According to PET-MAD-S 1.6 (machine-learned potential), Fr2RbNbTe4 (space group I-42m) (remark: without LO-TO splitting) has a highest optical phonon frequency at Γ of 251 cm-1. At the PBEsol level, Nb₅Ru₆Pt (space group Immm) (remark: without LO-TO splitting) shows a highest optical phonon frequency at Γ of 243 cm-1. At the PET-OMat-S (machine-learned potential) level, Co₄Ni₃ (space group Immm) (remark: without LO-TO splitting) shows a highest optical phonon frequency at Γ of 266 cm-1. According to PET-OMat-S (machine-learned potential), Pd4As (space group P-421c) (remark: without LO-TO splitting) has a highest optical phonon frequency at Γ of 228 cm-1. According to MACE-MPA-0 (machine-learned potential), scheelite-type SrCrO₄ (remark: without LO-TO splitting) has a highest optical phonon frequency at Γ of 908 cm-1. In the lab, SrCrO4 (P21/c) shows a highest zone-centre phonon of 970 cm⁻¹ (single crystal, Raman spectroscopy). According to EAM (force field), Au₅Ag₆Cu (space group Immm) (remark: without LO-TO splitting) has a highest optical phonon frequency at Γ of 166 cm-1. According to PBEsol, ordered HgSe₀.₄Te₀.₆ (space group I-4m2) (remark: without LO-TO splitting) has a highest optical phonon frequency at Γ of 153 cm-1. At the rigid-ion Morse (force field) level, TiSiO₄ (space group P6₃mc) (remark: without LO-TO splitting) shows a highest optical phonon frequency at Γ of 1057 cm-1. At the PBEsol level, La5PtZn4 (space group P4/mmm) (remark: without LO-TO splitting) shows a highest optical phonon frequency at Γ of 127 cm-1. At the PBEsol level, CaAgF4 (space group I41/a) (remark: without LO-TO splitting) shows a highest optical phonon frequency at Γ of 436 cm-1. At the PET-OMat-S (machine-learned potential) level, NaHgPS₄ (space group I-4) (remark: without LO-TO splitting) shows a highest optical phonon frequency at Γ of 515 cm-1. At the EAM (force field) level, FeCo₅Pd₂ (space group P3m1) (remark: without LO-TO splitting) shows a highest optical phonon frequency at Γ of 310 cm-1. According to r²SCAN, VMnGa (space group I4mm) (remark: without LO-TO splitting) has a highest optical phonon frequency at Γ of 360 cm-1. At the r²SCAN level, Ru₃Co₂Ni (space group P3m1) (remark: without LO-TO splitting) shows a highest optical phonon frequency at Γ of 294 cm-1. According to MEAM (force field), Pt₅Al (space group Cmmm) (remark: without LO-TO splitting) has a highest optical phonon frequency at Γ of 333 cm-1. According to PET-OMat-S (machine-learned potential), La2RuZn4 (space group P4/nmm) (remark: without LO-TO splitting) has a highest optical phonon frequency at Γ of 207 cm-1.